compound  space group  case  theory  remark  result  observed
Al1 B1 N2  No. 156  P = 8 GPa  AM05  -  volume 8.0 Å³/atom  -
ordered Si₃.₅Ge₁.₅C₂  No. 8  +1.5% uniaxial deformation along [001]  PBE+D3  -  calculated band gap 0.00 eV  -
Ge1 Sb4 Sn1 Te8  No. 12  -  rVV10  -  volume 33.3 Å³/atom  -
C1 Si7  No. 215  -  DFT (PBE)  -  density 2.471 g/cm³; mean distance to the nearest neighbour 2.139 Å; lattice constant a 5.195 Å; mean distance from the C site to its 4 nearest neighbours 2.020 Å  -
Ni2PtPd  P4/mmm  -  DFT (PBEsol)  -  density of states within about 0.2 eV of the Fermi level 1.553 states/eV per atom; mean Fermi velocity 2.632 10⁵ m/s; spin polarisation near the Fermi level -68.49 %; largest spin moment on one atom 0.823 μB  -
Ag2CoBi  Fm-3m  on the lattice of Ag2CoSn  DFT (PBEsol)  -  magnetic moment 0.33 μB/atom  -
Cs1 H2 O4 Sb1  No. 4  (001) biaxial strain, ε = -2.25%  PBE+D3  -  calculated smallest direct gap 2.934 eV  -
L10-ordered PtFe  -  -  DFT (PBEsol)  not the ground state  density of states within about 0.4 eV of the Fermi level 1.073 states/eV per atom; largest spin moment on one atom 2.820 μB  ordered moment 2.8 μB (for Fe, by neutron diffraction, on a bulk sample)
sodium orthoantimonate (Na₃SbO₄)  No. 218  +2% biaxial strain in (111), no Poisson relaxation  DFT (r2SCAN)  -  electron effective mass 0.43 m_e  -
Mg2ZnO3  P-3m1  -3% uniaxial strain along [0001], other dimensions held  HSE06@PBE  -  calculated smallest direct gap 5.417 eV  -
Cd1 Mn3 S4  No. 164  P = 1.5 GPa  DFT (PBE)  -  volume 17.4 Å³/atom  -
WMo3O12  Pm  -0.5% biaxial strain in the (001) plane  rev-vdW-DF2  -  hole mass (harmonic mean over directions) 1.801 m_e; energy relative to the unstrained cell 0.582 meV/atom; mean in-plane stress, positive in tension -1.359 GPa  -
Al3 As1 P2  No. 156  -  DFT (PBEsol)  -  calculated smallest direct gap 2.364 eV  -
Cd1 O2 Pb1  -  freestanding sheet, biaxial in-plane strain ε = -1%  DFT (PBEsol)  -  calculated band gap 1.45 eV  -
ZrPCl  P3m1  +2.4% biaxial strain in the (0001) plane  DFT-LDA  -  volume 22.8 Å³/atom  -
Sr3GeSe  P3m1  -  MACE-MPA-0 (machine-learned potential)  -  elastic constant C11 41.06 GPa; elastic constant C12 28.32 GPa; elastic constant C13 5.51 GPa; elastic constant C33 22.90 GPa; elastic constant C44 -35.17 GPa  -